Computed values

Compound; Symmetry; System; measured; Functional; Remark; Result
Au2ZrTiO5; P1; -; -; r2SCAN+U; -; formation enthalpy -2.35 eV per atom
MnZrSe3; P-31c; -; -; r2SCAN+rVV10; -; "maximum magnetic moment on an individual atom 4.33 μ_B; magnetization 0.00 T; min(E_non-FM) − E_FM -75 meV per magnetic atom"
Ca4ZrO6; R-3c; without spin polarization; -; DFT-r2SCAN; -; volume per atom 13.7 A^3/atom
V2SiO4; Pnma; -; -; r2SCAN+U; -; calculated density 4.16 g/cm3
CuMnS4; P21/c; (100) face; -; DFT-r2SCAN; -; surface formation energy 0.39 J/m²
LiFe3Pt2O9; P63/mcm; -; -; r2SCAN+U, by a search for non-collinear orders; -; net magnetic moment (non-collinear calculation) 0.00 μB per formula unit
NaZnAs; P4/nmm; -; -; DFT-r2SCAN; -; volume per atom 20.2 A^3/atom
MgZrTe3; P63/mmc; -; -; r2SCAN+rVV10; -; magnetization M 0.00 μ_B/atom
calcium magnesium oxide; Pmn21; -; -; DFT-r2SCAN; -; magnetization M 0.00 μ_B/atom
disilicon tritelluride; C2/c; scheme: MBD, parts: chains; -; HSE06+MBD; -; interchain E_b (HSE06+MBD) 133 meV/Å
ZnGaAlO4; Imma; -; -; DFT-r2SCAN; -; volume per atom 9.9 A^3/atom
Mo2TcO8; C2/m; -; -; r2SCAN+U; -; "maximum magnetic moment on an individual atom 1.49 μ_B; magnetization 0.00 T; min(E_non-FM) − E_FM -96 meV per magnetic atom"
Ni3GeS5; P212121; -; -; r2SCAN+rVV10; -; volume per atom 15.0 A^3/atom
NiAs-type chromium(II) selenide; -; -; ordered moment = 2.9 μB (powder, for Cr, in the basal plane, neutron diffraction); DFT-r2SCAN; -; "maximum magnetic moment on an individual atom 3.71 μ_B; magnetization 1.21 T; modulus of the electron spin polarization P(E_F) 100 %; min(E_non-FM) − E_FM 28 meV per magnetic atom"
K2NaAs; P63/mmc; -; -; r2SCAN+rVV10; -; B_0 19 GPa
Na4Ni2O3; Pmm2; -; -; DFT-r2SCAN; the magnetic order is undecided; "maximum magnetic moment on an individual atom 0.90 μ_B; magnetization 0.18 T; min(E_non-FM) − E_FM 1 meV per magnetic atom"